First-principles data

When GaCu3Zr2 in Fmmm is calculated with DFT-r2SCAN (remark: doubtful), the DOS within ~0.4 eV of EF is 0.668 states/eV per atom. We ran DFT-PBEsol on Zr6C2O in P4_2/mnm and found that its C33 is 328.7 GPa, its C44 is 104.7 GPa, its Voigt-Reuss-Hill Poisson ratio ν_VRH is 0.280, its polycrystalline longitudinal sound velocity is 6.569 km/s, its aggregate shear-wave velocity VS is 3.631 km/s and its Debye temperature derived from elastic moduli is 475.4 K. We ran DFT-r2SCAN on CuAg4Ba2Ge3 in P-4m2 (remark: doubtful) and found that its DOS within ~0.2 eV of EF is 0.404 states/eV per atom. When CoBaSeSO8 in Cm (spins 120° spiral) is calculated with DFT-PBEsol, the largest local spin magnetic moment μ_spin is 2.580 μ_B. When ZrHf3O8 in Amm2 is calculated with DFT-r2SCAN, the lowest optical phonon frequency at Γ (imaginary shown as negative) is 66.71 1/cm, the average ε∞ is 4.816 and the mean long-wavelength refractive index is 2.195. When BiCuSr in P4/nmm is calculated with MS-B86bl, the atomic volume is 27.6 Å^3/atom. We ran DFT-r2SCAN on Zr2HfSiC4 in P3m1 (at 5 GPa) and found that its theoretical band gap is 0.95 eV. We ran rev-vdW-DF2 on ZrTe2 in R-3m and found that its DOS within ~0.2 eV of EF is 0.327 states/eV per atom, its average vF is 5.020 10⁵ m/s, its isotropic shear modulus μ (Hill approximation) is 12.31 GPa, its polycrystalline Young's modulus (Hill) is 31.84 GPa, its C11 is 66.26 GPa and its C12 is 14.75 GPa. When CsO4Cl in P4_2/nmc is calculated with DFT-PBEsol, the lowest optical phonon frequency at Γ (imaginary shown as negative) is 32.55 1/cm, the average ε∞ is 2.226, the mean long-wavelength refractive index is 1.492 and the signed birefringence (nε − nω) is 0.000. In the lab, CsO4Cl (Pnma) shows a refractive index of 1.48 (at 589 nm). When Sn2ZnSb2 in P3m1 is calculated with SCAN+rVV10, the formation energy from the elements is 0.11 eV per atom. We ran MS1 on L12 FePd3 in Pm-3m (spins alternating (001) planes) and found that its magnetic moment is 0.00 Bohr magnetons per atom. As measured, FePd3 (Pm-3m) has a saturation moment per atom of 1.147 μB (experimental moment per unit cell). We ran DFT-PBEsol on AlNaTe2 in P-3m1 and found that its harmonic mean of the directional hole effective masses is 0.361 mₑ, its isotropic shear modulus μ (Hill approximation) is 21.47 GPa, its polycrystalline Young's modulus (Hill) is 54.19 GPa, its C11 is 80.73 GPa and its C12 is 29.28 GPa. When C4Br4S3 in P-1 (-1.5% biaxial strain in the (010) plane) is calculated with HSE06+D3, the theoretical band gap is 2.68 eV. We ran rev-vdW-DF2 on CoBa2O2Cl2 in I4/mmm and found that its magnetic moment is 0.36 Bohr magnetons per atom. We ran DFT-PBEsol on AlGa2B2P5 in R3m (R3m order with 43% unlike pairs) and found that its atomic volume is 16.6 Å^3/atom. We ran DFT (LDA) on InAgSe2 in R-3m and found that its C13 is 64.89 GPa, its C33 is 109.3 GPa, its C44 is 28.63 GPa, its Voigt-Reuss-Hill Poisson ratio ν_VRH is 0.347, its polycrystalline longitudinal sound velocity is 4.006 km/s and its aggregate shear-wave velocity VS is 1.940 km/s. In experiments on InAgSe2 (tetragonal chalcopyrite, I-42d), the longitudinal speed of sound is 3.296 km/s (ceramic, ultrasonic resonance interference) and the transverse speed of sound is 1.515 km/s (ceramic, ultrasonic resonance interference). We ran rVV10 on V3Se2Te4 in P-6m2 and found that its theoretical band gap is 0.00 eV. We ran MS2 on beta-CuCNS in R3m and found that its theoretical band gap is 2.35 eV. When it is measured, the band gap is 3.6 eV (beta, hexagonal (rhombohedral), powder, UV-visible absorption). We ran DFT-PBEsol on Mn5WHf4 in P4/mmm and found that its lowest optical phonon frequency at Γ (imaginary shown as negative) is 45.46 1/cm. We ran MACE-MPA-0 (machine-learned potential) on Nb4CoPtAl6 in P-3m1 (-0.8% biaxial strain in the (0001) plane) and found that its E_strained − E_unstrained is 1.926 meV/atom and its mean in-plane stress σ∥ (positive = tensile) is -2.534 GPa. When C4H6N4O3S2 in P-1 (at 2 GPa) is calculated with r²SCAN+D3(BJ), the atomic volume is 9.5 Å^3/atom. In the lab, C4H6N4O3S2 (P-1) at ambient pressure shows a volume of 10.81 Å³/atom (100 K, diffraction). We ran AM05 on LaAu2Zn2 in I4/mmm and found that its DOS within ~0.2 eV of EF is 0.522 states/eV per atom. We ran DFT-PBEsol on RbFeF6 in R-3 (on the lattice of KFeF6) and found that its bulk modulus is 25 GPa. When Pb2ScBiO6 in Fm-3m (on the lattice of Pb2ScNbO6) is calculated with DFT (LDA), the electron effective mass m* is 0.31 mₑ.